First-principles data

According to LDA, ScLuO$_{3}$ (space group P3m1, No. 156) (+0.8% biaxial strain in the (0001) plane) has an E$_{strained}$ − E$_{unstrained}$ of 1.424 meV/atom and a mean biaxial stress (tension positive) of 2.531 GPa.
At the LDA level, sperrylite (PtAs$_{2}$) (remark: doubtful: it includes the strain energy of another functional's geometry) shows an E$_{f}$ of -0.54 eV per atom. In the lab, it shows a formation enthalpy of -175.7 kJ/mol (powder, 298 K, torsion effusion decomposition pressures).
According to GLLB-SC, GeSi2O6 (space group C222) (+0.5% uniaxial strain along [100]) has a calculated energy gap of 8.22 eV.
At the PBEsol level, Nb$_{3}$V$_{3}$GaGe (space group R3, No. 146) shows a calculated energy gap of 0.00 eV.
At the PBE level, γ-TiCu (space group P4/nmm) (-3% uniaxial strain along [001]) shows a mean ε$_{trans}$ of 1.123 %.
At the PBE+D3(BJ) level, MgZnO2 (space group Pmn21) (+3% uniaxial strain along [010]) shows an E$_{strained}$ − E$_{unstrained}$ of 1.872 meV/atom and a uniaxial stress (+ tensile, − compressive) of 1.831 GPa.
According to r²SCAN, Cu3AsS4 (space group P-43m) (on the lattice of Cu3TaS4) (remark: doubtful) has a DOS within ~0.2 eV of E$_{F}$ of 0.274 states/eV per atom.
At the PBEsol level, CdZnGe2O6 (space group R3) shows an E$_{f}$ of -1.60 eV per atom.
According to MACE-MPA-0 (machine-learned potential), PdCo$_{3}$GeSi (space group Pmma, No. 51) has a cell volume per atom of 12.3 Å^3/atom.
At the HSE06+D3(BJ) level, AlSb (space group F$\bar{4}$3m, No. 216) (at 0.5 GPa) shows a calculated energy gap of 1.87 eV. As measured, AlSb (sphalerite, F-43m) at ambient pressure has a band gap of 1.6 eV (298 K).
According to LAK, BaGeCO (space group P3m1) (remark: doubtful: it includes the strain energy of another functional's geometry) has an E$_{f}$ of -0.65 eV per atom.
According to r²SCAN, SnHfSiO$_{6}$ (space group P222$_{1}$, No. 17) (P2221 order with 100% unlike pairs) (remark: doubtful: it includes the strain energy of another functional's geometry) has an E$_{f}$ of -2.65 eV per atom.
At the LDA level, Bi (space group P4/nmm, No. 129) (remark: doubtful: it includes the strain energy of another functional's geometry) shows an energy difference ΔE with respect to the R$\bar{3}$m phase of 23.19 meV/atom.
According to PBEsol, a 2D slab of MoSe$_{2}$ has a calculated minimum direct band gap of 1.583 eV.
At the r2SCAN+D3(BJ) level, ZrSiC2 (space group P63mc) shows a hole effective mass m$_{h}$* harmonically averaged over directions of 0.697 m_0.
At the PBEsol level, Hf3ZrO8 (space group P-4m2) (+1.6% biaxial strain in the (100) plane, other dimensions held) shows an electron band mass of 0.95 m_0.
According to RPBE, NiInSn (space group F$\bar{4}$3m, No. 216) has a DOS within ~0.2 eV of E$_{F}$ of 0.420 states/eV per atom and an average Fermi velocity of 8.428 10⁵ m/s.
According to PBE0@PBE, Rb$_{2}$K$_{3}$Cl$_{5}$ (space group C2/m, No. 12) (-1% biaxial strain in the (001) plane) has a calculated energy gap of 7.29 eV.
At the PBEsol level, Cs4LiAgV2O8 (space group Cm) (-3% uniaxial strain along [100]) shows a cell volume per atom of 19.1 Å^3/atom.
At the PBEsol level, Zn$_{4}$S$_{3}$Se (space group Pm, No. 6) (+0.75% uniaxial strain along [001]) shows an electron band mass of 0.15 m_0.
According to PET-OMat-S (machine-learned potential), In$_{2}$GaAlN$_{4}$ (space group Cm, No. 8) (+2% uniaxial strain along [100]) has a cell volume per atom of 13.6 Å^3/atom.
According to PBE+D3(BJ), NbReS$_{2}$Se$_{2}$ (space group R3m, No. 160) (+1% biaxial strain in the (0001) plane) (remark: doubtful: the average over energy may be far from the value at the Fermi level itself, and can even change the other way) has a DOS within ~0.2 eV of E$_{F}$ of 0.659 states/eV per atom.
At the PBEsol level, ThCr2Si2-type LaCo$_{2}$P$_{2}$ (spins ferromagnetic) (remark: doubtful) shows a lattice parameter a of 3.735 Å and a c-axis length of 11.09 Å. Measurements on LaCo2P2 (I4/mmm) find a = 3.815, c = 11.04 Å.
According to PBE+U, Fe$_{2}$Si$_{2}$O$_{7}$ (space group C2/c, No. 15) has a net magnetic moment μ of 0.00 μ_B/atom.